{"formula": "Ti2CS", "sg": "P6_3/mmc", "xc": "MS2", "compressional wave velocity v_p [km s⁻¹]": 9.06, "transverse sound velocity [km s⁻¹]": 5.55, "Debye temperature θ_D [K]": 786, "observed": "longitudinal speed of sound 8200 m/s (polycrystal), transverse speed of sound 5248 m/s, or 5.248 km/s (polycrystal), Debye temperature 611 K (211 MAX phase, calorimetric)"}
{"formula": "Rb2In2(Te4O10)(TeO3)2", "sg": "P-1", "xc": "PBE0", "volume [A^3/atom]": 18.1, "observed": "volume 17.27 Å³/atom (298 K, diffraction)"}
{"formula": "Mn3Al2Si3O12", "sg": "Ia-3d", "xc": "HSE06", "length of lattice vector a [Å]": 11.613, "observed": "a = 11.62 Å (291.9 K, X-ray powder diffraction at 18.7 °C)"}
{"formula": "Na3MoO4Cl", "sg": "P4/nmm", "xc": "PBEsol", "length of lattice vector a [Å]": 7.490, "unit cell dimension c [Å]": 5.322, "observed": "a = 7.494, c = 5.341 Å (296 K, diffraction)"}
{"formula": "LiH", "sg": "Fm-3m", "xc": "AM05", "remark": "without LO-TO splitting", "maximum zone-center phonon frequency (no LO-TO splitting) [cm^-1]": 611, "observed": "highest zone-centre phonon 592.4 cm⁻¹"}
{"formula": "YbAgGe", "sg": "P-62m", "xc": "HSEsol", "compression modulus [GPa]": 70}
{"formula": "chalcopyrite CuAlS2", "xc": "r2SCAN", "C33 [GPa]": 124, "C44 [GPa]": 52.9, "C66 [GPa]": 52.1}
{"formula": "orthorhombic BaI2", "sg": "Pnma", "xc": "revPBE+D3", "calculated minimum direct band gap [eV]": 3.41}